First-principles data

With HSE, we obtain for LaMnF6 (P-1) a formation energy from the elements of -3.52 eV atom⁻¹.
Calculations on MnCoAsF (P4mm) with r2SCAN+rVV10 yield a formation energy from the elements of -1.19 eV atom⁻¹.
Calculations on GeS2 (C2/c) with r2SCAN+rVV10 yield a net magnetization of 0.00 μB per atom.
With r²SCAN, we obtain for NbWS4 (P-6m2) a bulk modulus B0 of 43 GPa.
With r²SCAN, we obtain for L21 Co2CrSi a rigidity modulus of 114 GPa and a Young's modulus of elasticity of 296 GPa.
With r2SCAN+rVV10, we obtain for AuIn2Bi (P-3m1) a bulk modulus B0 of 67 GPa.
Calculations on BaYCuO3 (Pnma) with r2SCAN+rVV10 yield a volume of 16.4 Å3/atom.
Calculations on NbCo7P24 (R-3) with r²SCAN yield a largest atomic magnetic moment of 0.96 Bohr magnetons, a magnetisation μ0M of 0.00 T, an absolute DOS spin polarization at EF of 0.00 % and an energy by which FM order is favored over the best competing order of -16 meV per magnetic atom.
Calculations on Fe13Sn3 (Pm-3m) with r²SCAN yield a calculated Eg of 0.00 eV.
Calculations on Co4NiB (Cmcm) with r²SCAN yield a rigidity modulus of 100 GPa and a Young's modulus of elasticity of 260 GPa.
Calculations on a (100) slab of V3PdAu2 (C2/m) with r²SCAN yield a surface energy of 1.43 J m-2.
Calculations on AcAuSn (F-43m) with r²SCAN yield a net magnetization of 0.00 μB per atom.
With r²SCAN, we obtain for Zr (Fmmm) (no spin) a volume of 23.3 Å3/atom. Measurements on Zr (Im-3m) find a volume of 23.72 Å³/atom (diffraction).
With r2SCAN+rVV10, we obtain for a (001) slab of Ag3CuTeS (P21) a surface energy of 0.51 J m-2.
With r2SCAN+U, we obtain for ZnCo3O4 (I-42m) a largest atomic magnetic moment of 2.45 Bohr magnetons, a magnetisation μ0M of 0.00 T and an energy by which FM order is favored over the best competing order of -58 meV per magnetic atom.
Calculations on a (10-10) slab of AlVN2 (P63/mmc) with r²SCAN yield a surface energy of 2.49 J m-2.
Calculations on Ru3Sn (Pmmn) with r²SCAN yield a mass per unit volume of 11.63 g/cm³, an energy of cohesion of 5.40 eV atom⁻¹ and a N(EF) of 0.859 per eV per atom.
With r2SCAN+rVV10, we obtain for Zn2P2S6 (zinc hexathiohypodiphosphate) (C2/m) a calculated Eg of 2.51 eV. In the lab, it shows an optical gap of 3.4 eV.
Calculations on Ba2Sb (P21/c) with r2SCAN+rVV10 yield a calculated minimum direct band gap of 0.54 eV.
With HSE, we obtain for LuMoO4F (P21/c) a calculated Eg of 5.40 eV.
Calculations on MnRuO3(SO4) (P-3) with r2SCAN+U+rVV10 yield a net magnetization of 0.20 μB per atom.
With r²SCAN, we obtain for HgTeS3 (P31) a net magnetization of 0.00 μB per atom.
Calculations on Sr2OsC2 (P-3m1) with r²SCAN yield a net magnetization of 0.00 μB per atom.
With r²SCAN, we obtain for MgMn4Ge3 (P4mm) a volume of 16.3 Å3/atom.
Calculations on Nd5Co7BH9 (P4/nmm) with r²SCAN (remark: 4f moments left out; the magnetic order is undecided) yield a largest atomic magnetic moment of 2.13 Bohr magnetons, a magnetisation μ0M of 0.52 T, an absolute DOS spin polarization at EF of 40 % and an energy by which FM order is favored over the best competing order of 0.0 meV per magnetic atom.
With rev-vdW-DF2, we obtain for rhombohedral bismuth(III) telluride a formation energy from the elements of -0.22 eV atom⁻¹. Measurements on it find a formation enthalpy of -77.4 kJ/mol (298 K).
With PET-MAD, harmonic, on a structure that the potential relaxed and DFT didn't, we obtain for Nb2MoO6 (Pbcn) a lowest zone-center optical phonon frequency (MLIP, imaginary shown as negative) of 48 cm^-1, a ML-potential frequency of the top Gamma-point phonon excluding the LO shift of 767 cm^-1, a lowest cell-doubling zone-boundary phonon frequency (MLIP, imaginary modes shown as negative) of 26 cm^-1, a most negative phonon frequency (MLIP, 0 if no imaginary modes) of 0 cm^-1, a maximum phonon frequency (machine-learning potential) of 767 cm^-1 and an average phonon frequency from a machine-learning interatomic potential of 340 cm^-1.
With r²SCAN, we obtain for Ca2SnPF3 (P-3m1) a volume of 18.1 Å3/atom.
Calculations on tetragonal bismuth cobaltate with r²SCAN yield a bulk modulus B0 of 87 GPa.
Calculations on XeBr2 (Imma) with r2SCAN+rVV10 yield a volume of 42.5 Å3/atom.
With r2SCAN+rVV10, we obtain for BaMgSb2 (P-6m2) a net magnetization of 0.00 μB per atom.
With r2SCAN+rVV10, we obtain for Y2Co2Se5 (P42/nmc) a formation energy from the elements of -1.31 eV atom⁻¹.